Computed values

Formula  Space group  Theory  Remark  Result  measured
LiBr$_{3}$·2H$_{2}$O  #1  HSE06  -  theoretical E$_{g}$^dir 3.48 eV  -
ZrBaB$_{2}$O$_{6}$  #31  HSE06  -  theoretical E$_{g}$^dir 6.00 eV  -
BaGeTeO$_{6}$  #149  r2SCAN  -  theoretical E$_{g}$^dir 4.09 eV  -
HgTl$_{2}$I$_{4}$  #121  HSE06  -  theoretical E$_{g}$^dir 2.10 eV  -
NbGa$_{3}$Ra$_{3}$Si$_{2}$O$_{14}$  #5  r2SCAN  -  theoretical E$_{g}$^dir 3.94 eV  -
AgTe2Tm  P3m1, trigonal  HSE06  4f levels left out  theoretical E$_{g}$^dir 2.56 eV  -
KN$_{3}$ (potassium azide)  #166  HSE06  -  theoretical E$_{g}$^dir 5.79 eV  -
HgBr2  P42/mnm  r2SCAN+rVV10  -  theoretical E$_{g}$^dir 2.19 eV  HgBr2 (Cmc21): band gap 3.6 eV (diffuse reflectance)
KAlC$_{2}$N$_{4}$  #122  HSE06  -  theoretical E$_{g}$^dir 6.15 eV  -
CuScSe2  C2/m  HSE06  -  theoretical E$_{g}$^dir 1.61 eV  -
GaLiGeO$_{4}$  #74  HSE06  -  theoretical E$_{g}$^dir 5.43 eV; crystallographic density D$_{x}$ 5.15 g cm⁻³; E$_{hull}$ (compound itself excluded from the hull) 35 meV/atom  -
YAl3C3  P63/mmc  HSE06  -  theoretical E$_{g}$^dir 1.71 eV  -
SnCaGe$_{4}$Te$_{6}$  #8  HSE06  -  theoretical E$_{g}$^dir 1.20 eV  -
TaCuRb$_{2}$S$_{4}$  #70  HSE06  -  theoretical E$_{g}$^dir 3.28 eV  -
CeSrKSbO$_{6}$  #146  HSE06  -  theoretical E$_{g}$^dir 4.09 eV  -
Ca$_{2}$SiSe$_{4}$  #62  HSE06  -  theoretical E$_{g}$^dir 3.46 eV  -
Cs$_{2}$Te (caesium telluride)  #225  r2SCAN+rVV10  -  theoretical E$_{g}$^dir 2.55 eV  Cs2Te (Pnma): band gap 3.3 eV
Ba2SrWO6  P21/c  HSE06  -  theoretical E$_{g}$^dir 4.48 eV  -
MgCs$_{2}$GeSe$_{4}$  #121  r2SCAN+rVV10  -  theoretical E$_{g}$^dir 2.63 eV  -
AuBiS$_{2}$  #227  HSE06  -  theoretical E$_{g}$^dir 1.36 eV  -
GaBiCl$_{4}$  #8  HSE06  -  theoretical E$_{g}$^dir 2.69 eV  -
ThBaN$_{2}$  #194  HSE06  -  theoretical E$_{g}$^dir 1.48 eV  -
hexagonal La2O3  P-3m1  r2SCAN  -  theoretical E$_{g}$^dir 4.35 eV  La2O3 (C-form, Ia-3): optical gap 5.6 eV (film, onset of strong absorption, UV absorption edge)
In$_{3}$Cu$_{3}$Te$_{4}$I$_{4}$  #81  HSE06  -  theoretical E$_{g}$^dir 1.53 eV  -
BiTeBr (bismuth telluride bromide)  #156  HSE06+D3  -  theoretical E$_{g}$^dir 1.59 eV; crystallographic density D$_{x}$ 7.00 g cm⁻³  smallest direct gap 0.59 eV (absorption edge), density 6.65 g/cm³ (experimental density)
MoSnO$_{4}$  #198  HSE06  -  theoretical E$_{g}$^dir 3.96 eV  -
SnLa$_{2}$Se$_{4}$  #24  HSE06  -  theoretical E$_{g}$^dir 2.38 eV; theoretical band gap including spin-orbit coupling 1.96 eV  -
Ag$_{2}$Mo$_{2}$O$_{7}$ (disilver dimolybdate)  #2  HSE06  -  theoretical E$_{g}$^dir 3.13 eV  smallest direct gap 2.71 eV (diffuse reflectance)
YLuO$_{2}$Te  #164  r2SCAN  -  theoretical E$_{g}$^dir 0.92 eV  -
MgNa$_{2}$H$_{4}$  #139  HSE06  -  theoretical E$_{g}$^dir 5.09 eV  -
Bi2Te2S  R3m  HSE06+D3  -  theoretical E$_{g}$^dir 0.29 eV; crystallographic density D$_{x}$ 7.83 g cm⁻³; E$_{hull}$ (compound itself excluded from the hull) 34 meV/atom  Bi2Te2S (R-3m): band gap 0.22 eV (polycrystal, from the Seebeck coefficient against temperature); Bi2Te2S (tetradymite, R-3m): density 7.3 g/cm³
BiLuI$_{3}$Br$_{3}$  #146  HSE06  -  theoretical E$_{g}$^dir 4.01 eV  -